Computed values

At the rVV10 level, Al4AsS3 in I4/mmm, #139 (ε_[001] = +3.6%, uniaxial) shows a D(E) averaged from about 0.2 eV below to about 0.2 eV above E_F of 0.318 states/eV per atom. According to SOGGA, Ag2PbS4Zn in I-4, #82 (-1.5% biaxial strain parallel to (001)) (remark: doubtful: differences from other cells or methods may come from unequal k-meshes, smearings or other settings) has a min. optical phonon freq. at Γ (imag. as negative) of 29.46 1/cm. At the r2SCAN level, AlAs (ε_[110] = -1.5%, uniaxial) shows a volume of 22.7 A^3/atom. Measurements on unstrained AlAs (F-43m) find a volume of 22.67 Å³/atom (diffraction). According to PET-OMat-S (machine-learned potential), BaFeO3 in Pm-3m (-1.5% biaxial strain in the (001) plane) has a min. optical phonon freq. at Γ (imag. as negative) of 164.6 1/cm. According to rVV10, AsBi2PSe8 in P1, #1 has a CBM effective mass of 0.39 m0. At the PBEsol level, LiTe2Ti in P-3m1, #164 (keeping the LiScTe2 lattice) shows a computed electronic band gap of 0.00 eV. At the HSE06 level, AlCuNiSc in F-43m, #216 shows a ΔE_f of -0.53 eV per atom. At the HSE06 level, AgCuLa2 in Amm2, #38 shows a D(E) averaged from about 0.2 eV below to about 0.2 eV above E_F of 0.701 states/eV per atom and a Fermi-surface average of v_F of 2.793 10⁵ m/s. According to LDA, SrMnSnSb in Cmcm (remark: doubtful: it includes the strain energy of another functional's geometry) has a ΔE_f of -0.14 eV per atom. At the MACE-MPA-0 (machine-learned potential) level, Cu2Mo in C2/c, #15 (remark: without LO-TO splitting) shows a highest-frequency Γ mode without LO–TO splitting of 225 1/cm. At the MS2 level, CaSnZn in P6_3mc, #186 (at 0.5 gigapascals) shows a D(E) averaged from about 0.2 eV below to about 0.2 eV above E_F of 0.123 states/eV per atom. According to PBEsol, As2LaMg2 in P-3m1, #164 has a bulk elastic modulus of 66 GPa. According to r2SCAN, PbSe2Zn in P6_3mc, #186 has a volume of 29.9 A^3/atom. According to HSE06+D3, GeH3Cl in Cmc21 (at 4.5 GPa) has a distance from H to its farthest first-shell neighbor of 1.504 Å and a volumetric strain of -25.40 %. According to PBE0, ordered In0.25Ga0.75P in Pm, #6 has a min. optical phonon freq. at Γ (imag. as negative) of 64.46 1/cm. According to PBE0, BiSbTe3 in P2_1/m, #11 has a computed electronic band gap of 1.44 eV. At the HSE06 level, In4O9Sr3 in R3, #146 (keeping the Sr3Lu4O9 lattice) shows a computed minimum direct band gap of 2.901 eV. At the HSE12+SOC level, HfNiTi in Fmmm, #69 shows a computed electronic band gap of 0.00 eV. At the HSE06 level, chalcopyrite AlCuTe2 (-1.6% biaxial strain parallel to (001)) (remark: without LO-TO splitting) shows a highest-frequency Γ mode without LO–TO splitting of 333 1/cm. According to r2SCAN, S2Se3TeTi3 in P1, #1 has a D(E) averaged from about 0.2 eV below to about 0.2 eV above E_F of 0.225 states/eV per atom. According to HSE06, AgHfPdSn in F-43m, #216 has a min. optical phonon freq. at Γ (imag. as negative) of 95.65 1/cm. At the PBEsol level, Hg3MgNiRh in C2/m, #12 shows a density of 11.13 g/cc, an average nearest-neighbor distance of 2.644 Å, a cell parameter a of 5.772 Å, a lattice parameter b of 9.072 Å, a c of 5.245 Å and a lattice parameter β (conventional cell) of 121.2 deg. According to PBEsol, AuLaS2 in P2_1/m, #11 (ε_[100] = +1.2%, uniaxial) has an orientationally averaged electronic relative permittivity ε_r,∞ of 6.346 and a long-wavelength index of refraction (isotropic average) of 2.519. According to HSE12s, MgZnSn2Se3Te in Cm has a computed electronic band gap of 1.28 eV.